DFT results

* LiScS2 (P3m1), -1% biaxial strain in the (0001) plane: SevenNet-0+D3(BJ) (machine-learned potential) V/N 20.3 Å^3/atom
* ordered Sc0.5Al0.5N (R-3m, no. 166), (10-10) biaxial strain, ε = +1%: r²SCAN+rVV10 hole eff. mass (directional harmonic avg.) 0.489 m0
* ordered Hf0.5Zr0.5N (P-6m2, no. 187): PET-MAD-S 1.6 (machine-learned potential) minimum optical phonon frequency ω_min at the Γ point (imaginary modes negative) 154.3 1/cm
* ordered CdTe0.25Se0.5S0.25 (P-42m, no. 111): DFT-r2SCAN bulk modulus B 51 GPa
* AlYN2 (P-6m2, no. 187): DFT-PBEsol (remark: without LO-TO splitting) highest Γ-point phonon frequency 651 1/cm
* ordered In0.75Ga0.25Se0.75S0.25, nanosheet, +1.2% in-plane biaxial strain: DFT-PBE (remark: doubtful) valence band maximum below the vacuum level 5.86 eV
* AlAgCu2 (Fm-3m, no. 225), in the Cu2NiAl lattice: RPBE electronic density of states near the Fermi level (within about 0.2 eV) 0.238 states/eV per atom, ⟨v_F⟩ 12.98 10⁵ m/s
* W2TaSi6 (C2/m): DFT (LDA) electronic density of states near the Fermi level (within about 0.2 eV) 0.250 states/eV per atom
* CuNiCo (Cm, no. 8), uniaxial strain ∥ [010]: -3%, transverse dimensions constant: DFT-PBEsol mean nearest-neighbour (NN) spacing 2.383 Å, shortest bond length from Co to its first coordination sphere 2.379 Å, maximum distance from Co to its first-shell neighbors 2.510 Å
* ordered Sn0.5Ge0.5 (P63/mmc, no. 194): PET-OMAD-S (machine-learned potential) (remark: without LO-TO splitting) highest Γ-point phonon frequency 140 1/cm
* Ge3Ta5C5Sn3 (P3m1, no. 156), external pressure of 2 GPa: rev-vdW-DF2 V/N 17.4 Å^3/atom
* wurtzite GaAs (P63mc, no. 186), in the AlAs lattice: PBE+D3 bulk modulus B 71 GPa; vs experiment: unstrained GaAs (cubic, F-43m): bulk modulus = 75 GPa
* Lu2AsBi (R-3m, no. 166): DFT-PBEsol formation energy per atom -1.08 eV per atom
* Co3Ag (P-6m2): vdW-DF2 magnetic moment 1.20 μB per atom
* Rb5FeO4 (Pmn21): PBE+U cell length a 8.744 Å, lattice constant b 7.437 Å, lattice constant c 7.188 Å
* Sn3HfS8 (R-3m, no. 166), (0001) in-plane biaxial strain of +1.5%, no out-of-plane cell relaxation: DFT-r2SCAN (remark: doubtful) hole eff. mass (directional harmonic avg.) 1.120 m0
* ZnSiN2 (R-3m, no. 166), [0001]–[11-20] shear strain: +1.8%: DFT (LDA) m_e* 0.40 m0
* Ta4MoS8 (P-3m1): PBE+D3(BJ) cell length a 3.280 Å, lattice constant c 24.01 Å, crystal density 7.991 g/cm^3, mean nearest-neighbour (NN) spacing 2.463 Å
* ordered Sn0.5Si0.5SSe, nanosheet, +1.2% in-plane biaxial strain: PBEsol+SOC (remark: doubtful) CBM depth below vacuum 5.64 eV
* bct Sn (I4/mmm): PET-OMat-S (machine-learned potential) elastic stiffness constant C11 52.21 GPa, elastic stiffness constant C12 57.71 GPa, elastic stiffness constant C13 34.93 GPa, elastic stiffness constant C33 57.18 GPa, elastic stiffness constant C44 6.18 GPa
* MnCr3Se4 (P2/m, no. 10), [100] axis strained uniaxially by +3.6%: RPBE electronic density of states near the Fermi level (within about 0.2 eV) 0.710 states/eV per atom, spin polarisation near the Fermi level -17.19 %, maximum atom-resolved spin moment 3.767 μ_B
* MoTaS4 (P-6m2, no. 187): DFT (LDA) bulk modulus B 68 GPa
* L12 FeNi3: DFT-PBEsol magnetic moment 1.19 μB per atom; vs experiment: saturation moment per atom = 1.183 μB (magnetic induction)
* GeSiN2O (P21, no. 4), (100) biaxial strain, ε = +1%: DFT-PBE calculated E_g 3.49 eV